First-principles data

DFT-PBEsol run on Na2CN2 [C2/m] finished: ΔEf = -0.49 eV atom⁻¹
DFT-PBEsol run on Y3GaAlSb5 [#160] finished: cell volume per atom = 35.3 A^3/atom
DFT-PBEsol run on SrHf2Pt2 [#139] finished: B0 = 111 GPa
DFT-PBEsol run on Pt6SnSb [#225] finished: electronic density of states near the Fermi level (within about 0.2 eV) = 0.472 states/eV per atom, Voigt–Reuss–Hill shear modulus = 50.58 GPa, VRH-averaged elastic modulus E = 141.1 GPa, C11 = 282.5 GPa, C12 = 192.6 GPa, C44 = 54.73 GPa
PET-OMAD-S+D3(BJ) (machine-learned potential) run on Al5As2Sb3 [I-4m2], -1% biaxial strain in the (001) plane finished: cell volume per atom = 25.5 A^3/atom
DFT (LDA) run on Ga3Al3TeSe2S3 [P31m], +2% biaxial strain in the (0001) plane finished: elastic strain energy = 6.320 meV atom⁻¹, average in-plane normal stress (+ tensile, − compressive) = 2.173 GPa
PET-OMAD-S (machine-learned potential) run on Be3Zn3Se5Te [P3m1] finished: ΔEf = -0.62 eV atom⁻¹
PET-OMAD-S (machine-learned potential) run on Ta2CuCS2 [P3m1] finished: B0 = 160 GPa
DFT-r2SCAN run on FeMn3Al2 [#123] (remark: doubtful: two programs disagree under PBEsol) finished: cell parameter a = 3.014 angstrom, cell length c = 8.872 angstrom
SevenNet-0 (machine-learned potential) run on Mo3Rh [#223] finished: cell volume per atom = 15.5 A^3/atom
DFT-PBEsol run on Ge4Si3C [#6] finished: lowest optical-branch frequency at the BZ center (negative for an imaginary mode) = 50.33 cm-1
r2SCAN+D3(BJ)-ATM run on Li3SbS4 [#121] finished: lowest optical-branch frequency at the BZ center (negative for an imaginary mode) = 106.1 cm-1, average ε∞ = 4.270, direction-averaged n(0) = 2.066, double refraction (ne − no) = 0.068
DFT-r2SCAN run on GaAl2N3 [#139], (001) biaxial strain, ε = -1.6% finished: strain along the (001) plane normal = 1.450 %
MACE-MPA-0 (machine-learned potential) run on Ni5Cu [P4/mmm] finished: ΔEf = 0.01 eV atom⁻¹
SCAN0 run on CdInGaSe2Te2 [#5] finished: cell volume per atom = 30.8 A^3/atom
HISS+SOC run on Ga2BiSbO8 [#71], lattice fixed to that of Al2BiSbO8 finished: computed band gap Eg = 3.76 eV
DFT (LDA) run on YMn2Ga2C [#123], uniaxial strain ∥ [100]: -1% finished: net magnetic moment μ = 0.27 μ_B/atom
DFT-r2SCAN run on Sn3Si6C [#44] finished: cell volume per atom = 21.8 A^3/atom
optB88-vdW run on wurtzite-derived ZnSiN2 finished: computed band gap Eg = 3.67 eV
r2SCAN+D3(BJ) run on beta-GaSe [#194], under 1 GPa finished: average lattice thermal conductivity at 300 K = 18.16 W/(m K), κ_lat ⊥ c at 300 K = 25.55 W/(m K), κph ∥ c at 300 K = 3.400 W/(m K), isotopically pure lattice thermal conductivity κ_pure at 300 K, averaged over x, y and z = 19.20 W/(m K) [lab value: GaSe (P-6m2) at ambient pressure: thermal conductivity 16.2 W/(m K) (single crystal, in the basal plane, 300 K, read from curves of Guseinov & Rasulov 1966), thermal conductivity 2 W/(m K) (single crystal, along c, 300 K, read from curves of Guseinov & Rasulov 1966); GaSe (phase not stated) at ambient pressure: thermal conductivity 9 W/(m K) (in the basal plane)]
DFT-PBEsol run on YSc2InN4 [#123] finished: ΔEf = -1.39 eV atom⁻¹
MACE-MPA-0 (machine-learned potential) run on GaAl5N5P [#156] finished: cell volume per atom = 12.0 A^3/atom
DFT-HSE06 run on TaNb2AsSb2 [#44] finished: computed band gap Eg = 0.00 eV
DFT-HSE06 run on Sn3Pb3S2Se4 [C2] finished: computed minimum direct band gap = 0.324 eV
DFT-PBEsol run on CaCu4P2 [#166] finished: cell volume per atom = 14.3 A^3/atom
DFT-PBEsol run on KBiTi2O6 [#99] (remark: without LO-TO splitting) finished: highest-frequency Γ mode without LO–TO splitting = 760 cm-1
r2SCAN+SOC run on cassiterite (SnO2) finished: cell volume per atom = 12.1 A^3/atom [lab value: volume 11.91 Å³/atom (diffraction)]
PET-OMAD-S (machine-learned potential) run on ScAlO3 [#155] (remark: without LO-TO splitting) finished: highest-frequency Γ mode without LO–TO splitting = 667 cm-1
vdW-DF2 run on Zn2Co2N [#123] (remark: doubtful: the cell and its end members may not have kept one structure) finished: enthalpy of mixing ΔH_mix from the Pm-3m end members Co4N and Zn4N = -68.28 meV atom⁻¹
RPA@r2SCAN run on Pt2AuIn [#123] (remark: doubtful: it includes the strain energy of another functional's geometry) finished: ΔEf = -0.38 eV atom⁻¹
DFT-HSE06 run on YAlO3 [Imma] finished: maximum phonon frequency at Γ (simulation cell) = 780.0 cm-1
MS1 run on BeMgZn2S4 [P-42m], -1% biaxial strain in the (100) plane finished: computed band gap Eg = 3.55 eV